Task: estimate the r2SCAN meta-GGA result for Hg_Al (next to 6 Al, 2 Cu and 4 Mo) in Mo₂CuAl₅ [P4/mmm] (x_Hg = 10%) (remark: doubtful).
Answer: D(E) averaged from about 0.4 eV below to about 0.4 eV above EF 0.256 states/eV per atom

Q: What does WC give for V_Hf⁰ in HfNbAlC [P3̄m1] (32 atoms/cell)?
A: The D(E) averaged from about 0.4 eV below to about 0.4 eV above EF is 0.488 states/eV per atom.

Q: What does r2SCAN meta-GGA give for C_N (next to 4 Ta and 2 W) in TaWN₂ [Pmc2₁] (x_C = 25%)?
A: The D(E) averaged from about 0.4 eV below to about 0.4 eV above EF is 0.233 states/eV per atom.

Task: estimate the LDA+U result for hexagonal barium cobaltite.
Answer: D(E) averaged from about 0.4 eV below to about 0.4 eV above EF 0.364 states/eV per atom, spin polarization around the Fermi energy -73.39 % and maximum site-projected spin moment 0.802 μ_B
Experimentally, it has an ordered moment of 0.53 μB (hexagonal, chains of face-sharing CoO6 octahedra, for Co, neutron powder diffraction).

Q: What does DFT (PBE) give for a neutral La vacancy in La4Mg3Zn [Im-3m] (32-atom cell)?
A: The D(E) averaged from about 0.4 eV below to about 0.4 eV above EF is 1.058 states/eV per atom.

Q: What does revPBE give for PtCuAl3 [P3m1]?
A: The D(E) averaged from about 0.4 eV below to about 0.4 eV above EF is 0.214 states/eV per atom.

Q: What does DFT (PBE) give for Cu_Mn in CsMn₂P₂ [I4/mmm] (x_Cu = 10%)?
A: The D(E) averaged from about 0.4 eV below to about 0.4 eV above EF is 0.689 states/eV per atom, the spin polarization around the Fermi energy is -53.41 %, the total magnetic moment per cell is 14.45 μ_B and the maximum site-projected spin moment is 2.214 μ_B.

Task: estimate the DFT (PBEsol) result for a vanadium substitutional on Ti (site 2 of 3) in Ti₄Nb₃Al₉ [P4/mmm] (substitution level 1/8).
Answer: D(E) averaged from about 0.4 eV below to about 0.4 eV above EF 0.633 states/eV per atom

Task: estimate the DFT-LDA result for Cl substituting for S in Rh3Pb2S2 [R-3m] (1 in 8).
Answer: D(E) averaged from about 0.4 eV below to about 0.4 eV above EF 0.524 states/eV per atom

Task: estimate the r2SCAN meta-GGA result for Hf₃Zr₂C₂N₃ [Cm].
Answer: D(E) averaged from about 0.4 eV below to about 0.4 eV above EF 0.221 states/eV per atom

Q: What does PBE+D3(BJ) give for Hᵢ⁰ in fluorite-type lutetium dihydride (24 atoms/cell)?
A: The D(E) averaged from about 0.4 eV below to about 0.4 eV above EF is 0.175 states/eV per atom.

Task: estimate the DFT (PBEsol) result for V_Ir⁰ in IrCu [R3̄m] (32 atoms/cell).
Answer: D(E) averaged from about 0.4 eV below to about 0.4 eV above EF 0.976 states/eV per atom

Q: What does revTPSS give for V_Sn⁰ in GaSnTe₂ [P4/mmm] (32 atoms/cell)?
A: The D(E) averaged from about 0.4 eV below to about 0.4 eV above EF is 0.494 states/eV per atom.

Q: What does DFT (PBEsol) give for S_N in Zr₂N [P4₂/mnm] (substitution level 1/8)?
A: The D(E) averaged from about 0.4 eV below to about 0.4 eV above EF is 0.495 states/eV per atom.

Q: What does DFT (PBEsol) give for N_O in rutile ruthenium(IV) oxide (substitution level 1/16)?
A: The D(E) averaged from about 0.4 eV below to about 0.4 eV above EF is 0.670 states/eV per atom.

Q: What does PBEsol+D3(BJ) give for eta2-AlCu?
A: The D(E) averaged from about 0.4 eV below to about 0.4 eV above EF is 0.201 states/eV per atom.

Q: What does r2SCAN meta-GGA give for Ti_V in C40 vanadium disilicide (x_Ti = 11.1%)?
A: The D(E) averaged from about 0.4 eV below to about 0.4 eV above EF is 0.410 states/eV per atom.

Task: estimate the SCAN result for Ag_Ni (site 2 of 2) in PtNi₃Al₄ [P4/mmm] (x_Ag = 16.7%).
Answer: D(E) averaged from about 0.4 eV below to about 0.4 eV above EF 0.348 states/eV per atom

Task: estimate the DFT (PBE) result for a neutral Sb vacancy in TlSbPBr [R3m] (28-atom cell).
Answer: D(E) averaged from about 0.4 eV below to about 0.4 eV above EF 0.240 states/eV per atom

Task: estimate the PW91 result for Fe₃Co₄Ni₅ [Pmm2].
Answer: D(E) averaged from about 0.4 eV below to about 0.4 eV above EF 0.868 states/eV per atom, spin polarization around the Fermi energy -43.07 % and maximum site-projected spin moment 2.758 μ_B

Task: estimate the PBE+D3(BJ) result for V_Ta⁰ in TaWS₂Se₂ [P3m1] (24 atoms/cell).
Answer: D(E) averaged from about 0.4 eV below to about 0.4 eV above EF 0.261 states/eV per atom

Q: What does DFT (PBEsol) give for V_Ti⁰ in TiTaAl₆ [Cmmm] (32 atoms/cell)?
A: The D(E) averaged from about 0.4 eV below to about 0.4 eV above EF is 0.297 states/eV per atom.

Task: estimate the r²SCAN+rVV10 result for Pd₂Si (palladium silicide) [P31m].
Answer: D(E) averaged from about 0.4 eV below to about 0.4 eV above EF 0.203 states/eV per atom

Task: estimate the r2SCAN meta-GGA result for In substituting for Mg in B2 MgAg [Pm-3m] (1 in 16).
Answer: D(E) averaged from about 0.4 eV below to about 0.4 eV above EF 0.266 states/eV per atom